DFT results

| crystal | space group | system | theory | remark | result | expt. |
|---|---|---|---|---|---|---|
| Fe-Co-Pt compound Fe$_{2}$Co$_{3}$Pt | P$\bar{3}$m1 | uniaxially strained by +2.4% along [0001] | EAM (force field) | - | ΔE vs. the undeformed cell 5.866 meV per atom; applied uniaxial stress (σ > 0 for tension) 6.575 GPa | - |
| W-Mo compound W$_{5}$Mo$_{4}$ | I4/mmm | - | r²SCAN | - | average DOS within approximately ±0.2 eV of the Fermi level 0.454 states/eV per atom | - |
| SrAuO$_{2}$ (strontium gold oxide) | C2/m | uniaxially strained by -1% along [010] | GGA-PBEsol | - | ΔE vs. the undeformed cell 0.811 meV per atom; applied uniaxial stress (σ > 0 for tension) -1.498 GPa | - |
| Nb$_{2}$SnVS$_{8}$ (niobium tin vanadium sulfide) | Pmm2 | - | r2SCAN+D3(BJ)-ATM | - | average DOS within approximately ±0.4 eV of the Fermi level 0.313 states/eV per atom; largest local magnetic moment (spin contribution) 1.364 μB | - |
| HfZr$_{2}$N$_{3}$ (hafnium zirconium nitride) | P2$_{1}$/m | - | r²SCAN | - | average DOS within approximately ±0.4 eV of the Fermi level 0.305 states/eV per atom; Voigt–Reuss–Hill shear modulus 160.5 GPa; Hill-averaged Young's modulus 401.2 GPa; VRH Poisson's ratio 0.250; polycrystalline longitudinal sound velocity 7.169 km/s; polycrystalline shear wave velocity 4.140 km/s | - |
| CdSn$_{3}$S$_{3}$Se | R3m | - | SCAN0 | - | computed bandgap 0.94 eV | - |
| HfTiSi$_{4}$C$_{6}$ | Cm | - | r²SCAN | - | E$_{f}$ -0.23 eV/atom | - |
| NaCuMnSe$_{2}$ (sodium copper manganese selenide) | Cm | under biaxial strain of -0.8% in the (001) plane | MACE-MPA-0 (machine-learned potential) | - | ΔE vs. the undeformed cell 0.677 meV per atom; avg. in-plane stress (+ = tension) -0.639 GPa | - |
| AgAuZnSiS$_{4}$ | I$\bar{4}$ | under biaxial strain of -1% in the (001) plane | r²SCAN | - | computed bandgap 1.28 eV | - |
| RuIrO$_{4}$ (ruthenium iridium oxide) | Cmmm | under uniaxial strain of +3% in the [010] direction, other dimensions fixed | r²SCAN | - | average nearest-neighbor distance 1.979 Å; shortest Ru–neighbor distance in the first coordination shell 1.988 Å; largest Ru–ligand distance in the first coordination shell 1.995 Å | - |
| C$_{5}$H$_{7}$N$_{3}$O$_{3}$ | P2$_{1}$/c | external pressure of 6 GPa | HSE06+D3(BJ) | - | computed smallest direct gap 3.019 eV | - |
| CsCdTlP$_{2}$ (cesium cadmium thallium phosphide) | C2/m | cell parameters taken from CsCdInP$_{2}$ | r²SCAN | - | harmonic average of the effective mass of holes over crystal directions 0.502 m0 | - |
| Lu$_{8}$O$_{8}$H$_{7}$F | R3m | external pressure of 5 GPa | HSE | - | computed bandgap 4.34 eV | - |
| V-Co compound VCo$_{2}$ | Immm | - | GGA-PBEsol | - | computed bandgap 0.00 eV | - |
| W-Os-Ga compound WOs$_{2}$Ga | P4/mmm | - | MACE-MPA-0 (machine-learned potential) | - | average volume per atom 14.5 Å³/atom | - |
| InSc$_{2}$Al$_{4}$N$_{7}$ (indium scandium aluminum nitride) | R3m | under biaxial strain of -1% in the (0001) plane | GGA-PBEsol | - | harmonic average of the effective mass of holes over crystal directions 0.721 m0; ΔE vs. the undeformed cell 2.875 meV per atom; avg. in-plane stress (+ = tension) -3.663 GPa | - |
| FeIr3 | Pm-3m | - | GGA-PBEsol | not the ground state; doubtful | average volume per atom 13.1 Å³/atom | - |
| MgZn$_{5}$Te$_{6}$ (magnesium zinc telluride) | P3m1 | - | GGA-PBEsol | - | CBM effective mass 0.10 m0 | - |
| C5FeO5 | C2/c | at 1 GPa | HSE06+D3 | - | average volume per atom 14.6 Å³/atom | C5FeO5 (C2/c) at ambient pressure: volume 16.01 Å³/atom (diffraction) |
| Ba$_{3}$RuO$_{5}$ (barium ruthenium oxide) | Immm | - | PBEsol+DMFT | - | maximum long-time d-shell magnetic moment in the paramagnetic phase 1.371 μB; max. instantaneous d moment 1.901 μB; quasiparticle mass enhancement 1/Z 3.404 | - |
| GeH3Cl | Cmc21 | at 4 GPa | HSE06+D3 | - | computed bandgap 5.90 eV | - |
| CsAgO$_{2}$ (cesium silver oxide) | Pmmm | - | HSE | - | computed smallest direct gap 2.647 eV | - |
| Zr$_{2}$NbSnS$_{8}$ (zirconium niobium tin sulfide) | P2/m | - | PBEsol+DMFT | - | maximum long-time d-shell magnetic moment in the paramagnetic phase 0.219 μB; max. instantaneous d moment 1.669 μB; quasiparticle mass enhancement 1/Z 1.101 | - |
| TaF3Br | C2/m | - | r2SCAN+D3(BJ) | - | E$_{f}$ -2.77 eV/atom | - |